At the GFN1-xTB (tight binding) level, ordered CGe$_{0.5}$Si$_{0.5}$ (space group No. 160) (under biaxial strain of -2% in the (0001) plane) shows an average DOS within approximately ±0.2 eV of the Fermi level of 0.270 states/eV per atom.
According to HSE06@PBE, LiNO3 (space group R-3c) (+1.5% uniaxial strain along [1-100]) has a calculated band gap of 5.23 eV.
At the MS0 level, Ru$_{3}$Mo$_{3}$Ni$_{2}$ (space group No. 99) shows a mean atomic volume of 13.5 Å³/atom.
According to PBEsol+SOC, MgAuZn$_{2}$Ge (space group No. 107) has an average DOS within approximately ±0.2 eV of the Fermi level of 0.304 states/eV per atom.
At the PBEsol+DMFT level, CaRhAs (space group No. 198) shows a maximum long-time d-shell magnetic moment in the paramagnetic phase of 0.038 μB, a largest instantaneous d-electron local moment of 1.100 μB and a mass enhancement m*/m of 1.057.
According to GGA-PBEsol, ZrScZn$_{4}$ (space group No. 186) has an enthalpy of formation of -0.32 eV atom⁻¹.
At the PET-OMat-S (machine-learned potential) level, PtGe3SSe3 (space group Cm) shows a mean atomic volume of 24.8 Å³/atom.
According to PBEsol+SOC, NpCuPO (space group P4/nmm) has a net magnetization of 0.67 μB/atom.
At the GGA-PBEsol level, MnFe$_{2}$Pt$_{2}$Ni$_{5}$ (space group No. 99) shows a mean atomic volume of 11.9 Å³/atom.
According to HSE12s, TaNb2W4Mo (space group R-3m) has an average DOS within approximately ±0.2 eV of the Fermi level of 0.476 states/eV per atom.
At the HSE06 level, ordered BeGe$_{0.5}$Si$_{0.5}$Sb$_{2}$ (space group No. 82) (remark: doubtful: it includes the strain energy of another functional's geometry) shows an enthalpy of formation of 0.01 eV atom⁻¹.
At the LDA level, TiCuAgF$_{8}$ (space group No. 156) (at p = 16 GPa) (remark: doubtful) shows an average DOS within approximately ±0.4 eV of the Fermi level of 0.507 states/eV per atom and a largest local magnetic moment (spin contribution) of 0.000 μB.
According to LDA, Co4Ru5 (space group I4/mmm) (+1% uniaxial strain along [110]) has an average DOS within approximately ±0.2 eV of the Fermi level of 1.246 states/eV per atom.
At the HSE06 level, monostrontium ruthenate (space group No. 62) shows an average DOS within approximately ±0.4 eV of the Fermi level of 0.108 states/eV per atom, a spin polarization near the Fermi level of -99.81 % and a largest local magnetic moment (spin contribution) of 1.280 μB. Experimentally, SrRuO3 (Pnma) has an ordered moment of 1.4 μB (for Ru, neutron powder diffraction).
At the HSE06 level, Cs$_{2}$AgRhF$_{6}$ (space group No. 225) shows an enthalpy of formation of -2.22 eV atom⁻¹.
At the r²SCAN level, SnGe2SeTe2 (space group I4/mmm) shows an enthalpy of formation of -0.12 eV atom⁻¹.